At the DFT-r2SCAN level, HfMo2Be9 (space group R-3m) shows a (ρλ)_max (worst transport axis) of 59.2 ×10⁻¹⁶ Ω m².

At the DFT-HSE06 level, Ba2SrO3 (space group Fddd) shows a computed E_gap of 3.67 eV.

According to DFT-r2SCAN, Hf4CuGe4 (space group C2/m) has an elastic tensor component C46 of 5.8 GPa.

According to r²SCAN+U, NbVF6 (space group P-1) has a hole effective mass at 29° from the normal to the ac plane of 4.8 mₑ, a m* of holes at 7° from the a-axis of 5.4 mₑ and a mh at 44° to [001] of 9.6 mₑ.

At the DFT-r2SCAN level, Sr3AuSi2 (space group Pnma) shows a DOS at EF with SOC of 0.50 per eV per atom.

According to r²SCAN+rVV10, Ag2GaSnSe4 (space group I-4) has a magnetic moment of 0.06 μB/atom.

According to DFT-r2SCAN, Ba5Cu (space group Cm) has an E_f of 0.04 eV per atom.

At the DFT-r2SCAN level, Mg8Ir (space group I4/mmm) shows a computed electronic band gap Eg with SOC included of 0.00 eV.

According to DFT-r2SCAN, TbB3O6 (space group Pbcn) (remark: 4f levels left out) has a convex hull distance ΔE_hull of 26 meV atom⁻¹ and a ρ of 4.88 g/cm³.

At the DFT-r2SCAN level, La2Rh5Cu2Sb (space group P4/mbm) shows a number of electrons in occupied 3d states per Cu atom of 9.6, a Cu 3d-band center vs. EF (occupied states) of -3.06 eV, a number of electrons in occupied 5s states per Sb atom of 1.5, a Sb 5s-band center vs. EF (occupied states) of -10.02 eV, a number of electrons in occupied 5p states per Sb atom of 3.3 and a Sb 5p-band center vs. EF (occupied states) of -3.71 eV.

At the DFT-r2SCAN level, barium diphosphate (space group P1) shows a K0 of 61 GPa.

According to DFT-r2SCAN, cubic ReO3 (space group Pm-3m) has a volume per atom of 13.1 Å3/atom. Experiment gives ReO3 (Pm-3m) a volume of 13.02 Å³/atom (diffraction).

At the DFT-r2SCAN level, Tl2Zn3RuF12 (space group R-3m) shows a magnetic moment of 0.11 μB/atom.

At the DFT-r2SCAN level, Y6Si2AsSe3 (space group C2/m) shows a computed E_gap of 0.00 eV.

At the DFT-r2SCAN level, Pb(IO3)2 (space group P21/c) shows a number of electrons in occupied 6s states per Pb atom of 1.9, an occupied Pb 6s band center relative to the valence band maximum of -4.89 eV, a number of electrons in occupied 6p states per Pb atom of 0.8, an occupied Pb 6p band center relative to the valence band maximum of -3.28 eV, a number of electrons in occupied 5p states per I atom of 2.3 and an occupied I 5p band center relative to the valence band maximum of -5.02 eV.

According to DFT-r2SCAN, Mg2VNi9 (space group P4/mmm) has a K0 of 174 GPa.

According to DFT-r2SCAN, MnRu6Ga5 (space group Cmmm) has an average net Bader charge per Mn atom of 0.77 e, an average net Bader charge per Ru atom of -0.56 e and an average net Bader charge per Ga atom of 0.52 e.

According to DFT-r2SCAN, LiAg2AsO4 (space group I-4) has a basal-plane hole effective mass of 2.1 mₑ and a hole eff. mass (c direction) of 31 mₑ.

At the DFT-r2SCAN level, La10MgTi7O30 (space group P3) shows a NN Ti–O separation of 1.83 Å, a NN Mg–O separation of 2.04 Å and a NN La–O separation of 2.38 Å.

According to DFT-r2SCAN, Au4In3Sn3 (space group Cm) has an Im ε_inter at ħω = 0.5 eV of 111, an Im ε_inter at ħω = 0.75 eV of 59, an Im ε_inter at ħω = 1 eV of 46, an Im ε_inter at ħω = 1.25 eV of 54, an Im ε_inter at ħω = 1.5 eV of 41 and an Im ε_inter at ħω = 2 eV of 24.

At the r²SCAN+rVV10 level, Bi2Cu2ScO4Te2 (space group I4/mmm) shows a CIELAB lightness of 59, a CIELAB red-green coordinate a* of -1, a color parameter b* of -8 and a colour coordinate C* (CIELAB) of 9.

At the DFT-r2SCAN level, La6AgGa2 (space group Immm) shows an E_f of -0.35 eV per atom.

According to DFT-r2SCAN, triiron aluminide (space group R-3m) has a reflectivity (450 nm) of 50 %, a reflectivity (550 nm) of 59 %, a reflectivity (633 nm) of 62 % and a reflectivity (650 nm) of 62 %.

At the DFT-r2SCAN level, ScAgSi (space group Pnma) shows an Im ε_inter at ħω = 3 eV of 14 and an Im ε_inter at ħω = 5 eV of 8.1.